Computed values

Task: estimate the TM result for BaSbAsO6 (#149) (at 4 GPa).
Answer: calculated min. direct gap 3.652 eV

Q: What does HSE06 give for BaGaAlS4 (#125)?
A: The calculated min. direct gap is 4.169 eV and the harmonic mean of the directional hole effective masses is 0.737 m_e.

Q: What does HSE06 give for AgAlO2 (P63/mmc) (-1.5% biaxial strain in the (11-20) plane)?
A: The calculated min. direct gap is 4.143 eV.

Q: What does evGW@r2SCAN give for CaSbO2Cl (#11) (+2% biaxial strain in the (001) plane, other dimensions held)?
A: The calculated min. direct gap is 6.104 eV.

Q: What does HSE12 give for Al4N3P (#121)?
A: The calculated min. direct gap is 2.569 eV.

Q: What does HISS give for MoSiGe (#153) (at 9 GPa)?
A: The calculated min. direct gap is 1.229 eV.

Q: What does LAK give for MgCd2Zn2Se5 (#119) (on the lattice of MgHg2Zn2Se5)?
A: The calculated min. direct gap is 1.904 eV.

Q: What does HISS give for tetragonal AgInS2?
A: The calculated min. direct gap is 2.089 eV.
Measurements on it find a band gap of 1.9 eV (chalcopyrite).

Q: What does r2SCANh give for MgScNO (#123) (at 6 GPa)?
A: The calculated min. direct gap is 1.922 eV.

Q: What does r2SCAN give for rhombohedral KNbO3 (#160) (+3% uniaxial strain along [11-20])?
A: The calculated min. direct gap is 3.583 eV.

Task: estimate the HSE06 result for La2SSe2 (#71).
Answer: calculated min. direct gap 2.386 eV

Task: estimate the r2SCAN result for CdP2 (#33) (-1.5% uniaxial strain along [010], other dimensions held).
Answer: calculated min. direct gap 1.983 eV
In the lab, unstrained CdP2 (P43212) shows a band gap of 2.02 eV (single crystal, 293 K).